Simulation summary

r2SCAN predicts that K3B6O10Cl in R3m has a lattice constant a of 10.082 Å and a lattice constant c of 8.879 Å. When K3B6O10Cl (R3m) is measured, a = 10.075, c = 8.864 Å (296 K, diffraction).
vdW-DF3-opt2 gives skutterudite IrSb3 a lattice constant a of 9.350 Å. In experiments on it, a = 9.251 Å (skutterudite).